Simulation summary

[LDA] NaBaCePO6 (F-43m) (remark: doubtful: it includes the strain energy of another functional's geometry): E_form = -2.93 eV/atom
[GGA-PBEsol] ordered AlAs0.25Sb0.75 (I-42m), -1.2% biaxial strain in the (001) plane: volume = 27.3 Å³ per atom
[LDA] ZrSi (P6_3/mmc), +0.8% biaxial strain in the (0001) plane (remark: doubtful: the k-mesh, or the interpolation on it, may be too coarse): N(E) within ~0.2 eV of E_F = 0.348 states/eV per atom, Fermi velocity averaged over the Fermi surface = 4.067 10⁵ m/s
[rev-vdW-DF2] ordered W0.5Mo0.5Te2 (P-6m2), +1% biaxial strain in the (0001) plane: volume = 25.8 Å³ per atom
[GGA-PBEsol] NiIn2SnO6 (P-6m2), +3.6% biaxial strain in the (0001) plane: strain perpendicular to the (0001) plane = -3.241 %
[GGA-PBE] Mg2Cd2SeTe3 (Amm2): a-axis length = 4.567 Å, lattice constant b = 9.144 Å, c-axis length = 12.85 Å, ρ_calc = 4.550 g/cm³, average nearest-neighbor distance = 2.738 Å, distance from cadmium to the closest atom in its first coordination shell = 2.728 Å
[SCAN] CrBr3, 2D form: largest local spin magnetic moment μ_spin = 2.953 Bohr magnetons
[GGA-PBE] ZrTiVN3 (P3m1), +1.6% uniaxial strain along [1-100], other dimensions held: N(E) within ~0.2 eV of E_F = 0.537 states/eV per atom
[r²SCAN] MnTe (P6_3/mmc): largest local spin magnetic moment μ_spin = 4.028 Bohr magnetons [experiment: ordered moment = 5 μB (NiAs type, for Mn)]
[HSE06@PBE] Cs2NaAlCl6 (Fm-3m): calculated energy gap = 5.59 eV
[PET-OMAD-S (machine-learned potential)] ordered Sn0.0625Si0.4375Ge0.5 (P-4m2): E_form = 0.03 eV/atom
[PBE+D3(BJ)] ZrSSe (R3m) (remark: without LO-TO splitting): highest Γ-point phonon frequency = 323 cm-1
[SevenNet-l3i5 (machine-learned potential)] Ba2CoNiTe4 (P4mm): polycrystalline shear modulus in the Voigt-Reuss-Hill approximation = 12.77 GPa, Hill-averaged Young's modulus = 34.24 GPa, elastic tensor component C11 = 62.85 GPa, elastic tensor component C12 = 34.34 GPa, elastic tensor component C13 = 20.99 GPa, elastic tensor component C33 = 50.37 GPa
[r²SCAN] CoIr3Ni2Si3 (P3m1) (remark: doubtful: it includes the strain energy of another functional's geometry): E_form = -0.14 eV/atom
[MACE-MPA-0 (machine-learned potential)] V2STe2 (P3m1): incompressibility = 52 GPa
[LAK] Pb2SnTiO6 (Pmm2) (remark: doubtful: it includes the strain energy of another functional's geometry): E_form = -2.20 eV/atom
[GGA-PBE] TiIrCo2Si4 (Pm), at 4 GPa: N(E) within ~0.2 eV of E_F = 0.692 states/eV per atom
[LDA] CaSe2 (I4/mmm), +1% uniaxial strain along [001]: calculated energy gap = 0.00 eV
[PET-OMat-S (machine-learned potential)] TiSiC2 (P-4m2): polycrystalline shear modulus in the Voigt-Reuss-Hill approximation = 49.77 GPa, Hill-averaged Young's modulus = 136.2 GPa, elastic tensor component C11 = 327.6 GPa, elastic tensor component C12 = 49.97 GPa, elastic tensor component C13 = 128.6 GPa, elastic tensor component C33 = 286.3 GPa
[GGA-PBEsol] Li6CSe (P-6m2) (remark: doubtful): average nearest-neighbor distance = 2.176 Å, a-axis length = 4.047 Å, c-axis length = 7.333 Å, mean radius of the first coordination shell around the lithium site = 2.358 Å
[GGA-PBEsol] MoReS4, 2D form: E_vac − E_F = 4.50 eV
[MACE-MPA-0 (machine-learned potential)] Au2AgSn3 (P-3m1) (remark: without LO-TO splitting): highest Γ-point phonon frequency = 150 cm-1
[GGA-PBE] antiferrodistortive SrTiO3: volume = 12.2 Å³ per atom [experiment: volume = 11.84 Å³/atom (diffraction)]
[HSE03] hexagonal Li3P (P6_3/mmc), +3% biaxial strain in the (0001) plane: calculated energy gap = 1.29 eV
[HSE] ordered GaP0.25As0.25Sb0.5 (Cm), +0.8% biaxial strain in the (001) plane: calculated energy gap = 1.01 eV
[GFN1-xTB (tight binding)] Rh (Fm-3m): polycrystalline shear modulus in the Voigt-Reuss-Hill approximation = 86.73 GPa, Hill-averaged Young's modulus = 226.3 GPa, elastic tensor component C11 = 299.8 GPa, elastic tensor component C12 = 140.2 GPa, elastic tensor component C44 = 91.67 GPa, ν_VRH = 0.305 [experiment: shear modulus = 154.2 GPa, Young's modulus = 378 GPa (fcc, 293 K, dynamic), C11 = 412.6 GPa (single crystal, 300 K), C12 = 194 GPa (single crystal), C44 = 184 GPa (single crystal), Poisson's ratio = 0.26 (fcc, 298 K, annealed)]
[WC] KCdF3 (Pm-3m), on the lattice of KZnF3: effective mass of electrons = 0.45 mₑ
[PBE+D3(BJ)] BiI3 (P-3), +2.4% biaxial strain in the (0001) plane: a-axis length = 7.689 Å, c-axis length = 22.04 Å, ρ_calc = 5.206 g/cm³, average nearest-neighbor distance = 3.098 Å, distance from bismuth to the closest atom in its first coordination shell = 3.097 Å, longest Bi bond length in the first coordination shell = 3.113 Å [experiment: unstrained BiI3 (P-3): a = 7.498, c = 20.676 Å (diffraction); unstrained BiI3 (R-3): density = 5.64 g/cm³ (293 K)]
[r²SCAN] HfTa2WC4 (R3m): E_form = -0.64 eV/atom
[LDA] wurtzite InAs (P6_3mc), +2.4% biaxial strain in the (11-20) plane: lowest zone-center optical phonon frequency (negative if imaginary) = 42.54 cm-1
[HSE] Cu2Se (Pn-3m): calculated energy gap = 2.48 eV [experiment: Cu2Se (α, Fm-3m): band gap = 1.25 eV]
[r²SCAN] Ag6InSi (P4/mmm), +1.5% biaxial strain in the (001) plane: N(E) within ~0.2 eV of E_F = 0.298 states/eV per atom, E(ε) − E(0) = 1.558 meV per atom, mean in-plane stress σ_∥ (positive = tensile) = 0.950 GPa